Calculated properties

NaCl-type barium monoxide; r2SCAN meta-GGA; orientation-averaged phonon thermal conductivity at 300 K 3.683 W/mK; κl,avg (300 K, no isotope scattering) 3.689 W/mK [measured: thermal conductivity 3 W/(m K) (300 K, experimental value quoted from Landolt-Börnstein)]